{"formula": "vanadium(IV) oxide", "sg": "#141", "xc": "r²SCAN", "volume [Å³ per atom]": 11, "experimental value": "VO2 (P21/c): volume = 9.79 Å³/atom (diffraction)"}
{"formula": "CaMgZn₄As₄", "sg": "#10", "case": "-3.6% biaxial strain in the (001) plane, other dimensions held", "xc": "PET-OMAD-S (machine-learned potential)", "energy relative to the unstrained cell [meV/atom]": 26.07, "mean in-plane stress, positive in tension [GPa]": -6.447}
{"formula": "Ni3Tl2S2", "sg": "R-3m", "case": "+3% biaxial strain in the (10-10) plane", "xc": "PET-OMAD-S (machine-learned potential)", "volume [Å³ per atom]": 17}
{"formula": "BaSrPb₂O₆", "sg": "#99", "xc": "HSE", "computed band gap [eV]": 0.0}
{"formula": "NaAuRe₂O₈", "sg": "#82", "case": "at 1.5 GPa", "xc": "BLYP", "hole mass (harmonic mean over directions) [m_e]": 4.243}
{"formula": "FeB-type TiSi", "sg": "Pnma", "case": "+1% uniaxial strain along [001]", "xc": "GGA-PBEsol", "volume [Å³ per atom]": 15}
{"formula": "Th2Sn3Bi3", "sg": "R-3m", "case": "-3% uniaxial strain along [0001]", "xc": "r²SCAN", "mean transverse strain [%]": 1.032}
{"formula": "2H-copper scandium oxide", "sg": "#194", "xc": "GGA-PBEsol", "remark": "without LO-TO splitting", "highest zone-center phonon [cm⁻¹]": 740}
{"formula": "TaW₃Se₈", "sg": "#25", "case": "-1.5% biaxial strain in the (010) plane", "xc": "GFN1-xTB (tight binding)", "density of states within about 0.4 eV of the Fermi level [states/eV per atom]": 0.304, "energy relative to the unstrained cell [meV/atom]": 5.292, "mean in-plane stress, positive in tension [GPa]": -3.061}
{"formula": "WVO₄", "sg": "#65", "xc": "PET-OMat-S (machine-learned potential)", "remark": "doubtful: it relaxed to a cell whose proportions differ from the given one's by over 8%", "lowest optical phonon at the zone centre (negative if imaginary) [cm⁻¹]": 153.7}
{"formula": "calcite-type vanadium(III) borate", "case": "no spin", "xc": "GGA-PBE", "volume [Å³ per atom]": 9, "experimental value": "VBO3 (R-3c): volume = 8.64 Å³/atom (diffraction)"}
{"formula": "Sr₂RuPbO₆", "sg": "#87", "xc": "DFT-LDA", "density of states within about 0.2 eV of the Fermi level [states/eV per atom]": 0.334, "spin polarisation near the Fermi level [%]": -81.02, "largest spin moment on one atom [μB]": 1.477}
{"formula": "KCo₂In₉", "sg": "#191", "xc": "GGA-PBE", "formation energy [eV per atom]": -0.1}
{"formula": "CrSb₂F₁₂", "sg": "#2", "xc": "DFT-LDA", "magnetic moment [μB per atom]": 0.3}
{"formula": "LiInV₂O₇", "sg": "#5", "xc": "PBE+U", "volume [Å³ per atom]": 14}
{"formula": "MgCdSi", "sg": "#119", "xc": "GGA-PBEsol", "volume [Å³ per atom]": 22}